According to r2SCAN+rVV10, ordered Bi2Se2.5S0.5 (C2/m) has a mean atomic volume of 29.7 Å^3/atom.
Experimentally, BiSe (Fm-3m) has a volume of 26.87 Å³/atom (diffraction). At the r2SCAN+rVV10 level, nevskite (BiSe) (P-3m1) shows a mean atomic volume of 30.1 Å^3/atom.
According to r2SCAN+U, TiV3O9 (Cc) has a mean atomic volume of 15.4 Å^3/atom.
According to r2SCAN+rVV10, Mg3HgTe4 (P-43m) has a mean atomic volume of 33.7 Å^3/atom.
According to DFT (r2SCAN), Zr2AlSi2 (P4/mbm) has a mean atomic volume of 17.2 Å^3/atom.
In the lab, SrAu2O4 (I41/a) shows a volume of 13.88 Å³/atom (diffraction). According to r2SCAN0, SrAu2O4 (I41/a) has a mean atomic volume of 13.8 Å^3/atom.
At the DFT (r2SCAN) level, NiAuSb4 (P21/c) shows a mean atomic volume of 22.8 Å^3/atom.
According to HSEsol, NaZn2InTe4 (I-4) has a mean atomic volume of 32.0 Å^3/atom.
According to DFT (r2SCAN), HfZrTaW3 (R3m) has a mean atomic volume of 18.7 Å^3/atom.
In the lab, Bi2PdO4 (P4/ncc) shows a volume of 15.68 Å³/atom (diffraction). At the DFT (r2SCAN) level, Bi2PdO4 (P4/ncc) shows a mean atomic volume of 15.9 Å^3/atom.
Experimentally, Cu2CdSiS4 (Pmn21) has a volume of 19.24 Å³/atom (diffraction). According to r2SCAN+rVV10, Cu2CdSiS4 (I-42m) has a mean atomic volume of 18.8 Å^3/atom.
As measured, La3V2N6 (I4/mmm) has a volume of 14.01 Å³/atom (diffraction). At the DFT (r2SCAN) level, La3V2N6 (I4/mmm) shows a mean atomic volume of 13.8 Å^3/atom.
At the r2SCANh level, Li7BiO6 (R3) shows a mean atomic volume of 9.7 Å^3/atom.
At the DFT (r2SCAN) level, Na2PdC2 (P-3m1) shows a mean atomic volume of 17.9 Å^3/atom.
According to DFT (r2SCAN), ZrNbB3 (Cmcm) has a mean atomic volume of 10.7 Å^3/atom.
At the HSE06+D3 level, Sb4S3 (Pnma) shows a mean atomic volume of 27.5 Å^3/atom.
Experimentally, SrZn5 (Pnma) has a volume of 19.59 Å³/atom (diffraction). At the DFT (r2SCAN) level, SrZn5 (P6/mmm) shows a mean atomic volume of 18.2 Å^3/atom.
At the DFT (r2SCAN) level, FeCo2Ni8 (C2/m) shows a mean atomic volume of 10.7 Å^3/atom.
According to r2SCAN+rVV10, ordered Mg0.25Hg0.25Cd0.5S (Pmn21) has a mean atomic volume of 24.5 Å^3/atom.
At the DFT (r2SCAN) level, Fe3AlSi2 (P6/mmm) shows a mean atomic volume of 13.5 Å^3/atom.
At the r2SCAN+U level, MgPt3O6 (Cmmm) shows a mean atomic volume of 11.2 Å^3/atom.
As measured, Y2WO6 (P212121) has a volume of 13.01 Å³/atom (diffraction). According to hybrid DFT (HSE06), Y2WO6 (P2/c) has a mean atomic volume of 12.4 Å^3/atom.
According to r2SCAN+U, NiTeO4 (I41md) has a mean atomic volume of 10.9 Å^3/atom.
According to DFT (r2SCAN), Sc4SnS2 (Cmcm) has a mean atomic volume of 20.5 Å^3/atom.
At the DFT (r2SCAN) level, NdFe6Ga6 (Immm) shows a mean atomic volume of 14.6 Å^3/atom.
According to DFT (r2SCAN), Sr3Ag11 (Immm) has a mean atomic volume of 22.7 Å^3/atom.
According to DFT (r2SCAN), Sc2V3O8 (C2/m) has a mean atomic volume of 10.8 Å^3/atom.
According to DFT (r2SCAN), LuRhO3 perovskite has a mean atomic volume of 11.1 Å^3/atom.
At the r2SCAN+U level, Sr7Mn4O13 (P21/c) shows a mean atomic volume of 14.1 Å^3/atom.
At the r2SCAN+rVV10 level, RuMo2Se4 (P1) shows a mean atomic volume of 21.1 Å^3/atom.
At the r2SCAN+U level, Ca3Mn2WO9 (P21/c) shows a mean atomic volume of 11.4 Å^3/atom.
At the r2SCAN+U level, MgFeGeO4 (Pnma) shows a mean atomic volume of 11.3 Å^3/atom.